First-principles data

formula, symmetry, case, experiment, theory, remark, result
AlB3N3As, Imm2, at the lattice parameters of AlB3N3P, -, LDA, -, CBM effective mass 0.54 m_0
MnGa2Si, Fm-3m, -, -, LDA, not the ground state, magnetization M 0.78 μB per atom
ordered SnS0.5Se0.5, R-3m, -, -, HSE, -, theoretical band gap 0.15 eV
ordered Mg0.5Zn0.5O, P4/mmm, -0.8% [110] uniaxial strain, -, GGA-PBE, -, ε(0) 17.6
Zr2SSe3, P3m1, -, -, GFN1-xTB (tight binding), doubtful: it relaxed to a cell whose proportions differ from the given one's by over 8%; without LO-TO splitting, highest-frequency Γ mode without LO–TO splitting 284 cm⁻¹
AlGaInScO6, R3, -, -, GGA-PBE, -, unit-cell edge length a 5.217 Å; length of lattice vector c 13.75 Å; mass per unit volume 5.420 g/cm3; average nearest-neighbor distance ⟨d_NN⟩ 1.965 Å; minimum first-shell distance around Sc 2.083 Å; largest Sc–ligand distance in the first coordination shell 2.187 Å
w-BN, -, +1.5% equibiaxial strain in (0001), "unstrained BN (hexagonal, AA' stacking, P63/mmc): highest zone-centre phonon 1366 cm⁻¹ (Raman spectroscopy)", GGA-PBE, without LO-TO splitting, highest-frequency Γ mode without LO–TO splitting 1092 cm⁻¹
FeOCl, P2/c, -0.5% uniaxial strain along [100], unstrained FeOCl (Pmmn): band gap 1.9 eV, HSE03, -, theoretical band gap 2.65 eV
SnSi5C6, P3m1, -1.2% equibiaxial strain in (10-10), -, GFN1-xTB (tight binding), -, directional harmonic mean hole mass ⟨1/m_h*⟩⁻¹ 1.199 m_0; strain energy 4.631 meV per atom; mean in-plane normal stress in the tension-positive convention -5.419 GPa
CsKSn2Cl6, P4/mmm, -, -, PET-OMat-S+D3(BJ) (machine-learned potential), -, enthalpy of formation -1.67 eV atom⁻¹
ordered Mg0.75Zn0.25O, Pmm2, -0.75% equibiaxial strain in (010), -, GGA-PBEsol, -, strain energy 1.138 meV per atom; mean in-plane normal stress in the tension-positive convention -2.014 GPa
ordered Sn0.5Ge0.25Si0.25, C2/m, -, -, LAK, -, V/N 29.4 Å³/atom
BaSrZr2O6, Fm-3m, -0.8% biaxial strain in the (001) plane, -, rigid-ion Morse (force field), -, V/N 14.4 Å³/atom
BaGeCO, P3m1, -, -, MACE-MPA-0+D3(BJ) (machine-learned potential), -, elastic constant C11 120.5 GPa; elastic constant C12 47.06 GPa; elastic constant C13 44.99 GPa; elastic constant C33 117.2 GPa; elastic constant C44 -36.12 GPa
Hf3ZrO8, P-4m2, -2.4% biaxial strain in the (001) plane, -, PBE0@PBE, -, theoretical smallest valence-to-conduction band gap at the same k-point 7.200 eV
Pb3C2Ge, Cm, -, -, GGA-PBEsol, -, average DOS within approximately ±0.4 eV of the Fermi level 0.295 states/eV per atom
alpha-GaN, -, +1.5% equibiaxial strain in (0001), "unstrained GaN (P63mc): highest zone-centre phonon 692 cm⁻¹ (300 K, inelastic x-ray scattering)", GGA-PBE, without LO-TO splitting, highest-frequency Γ mode without LO–TO splitting 642 cm⁻¹
NbTaAg2O6, R-3, -, -, GGA-PBE, -, theoretical smallest valence-to-conduction band gap at the same k-point 1.371 eV
BAlN2, P-4m2, -, -, GGA-PBE, -, theoretical smallest valence-to-conduction band gap at the same k-point 3.066 eV
NiRuPd2Ge2, P-6m2, at p = 2.5 GPa, -, GGA-PBEsol, -, ΔV/V_0 -1.204 %
Zn7EuRb2, Cmcm, -, -, PBE+U, -, magnetization M 0.00 μB per atom
Hf3SiO8, C2/m, +1% biaxial strain in the (010) plane, -, HSE06@PBE, -, theoretical smallest valence-to-conduction band gap at the same k-point 4.497 eV
MgNaBO3, C2/c, -, -, r²SCAN+rVV10, doubtful, directional harmonic mean hole mass ⟨1/m_h*⟩⁻¹ 1.651 m_0
Ni3Ru3Fe2, Pmmm, +2.4% [010] uniaxial strain, -, GGA-PBEsol, -, largest Ni–ligand distance in the first coordination shell 2.611 Å; strain averaged over the two transverse directions -0.834 %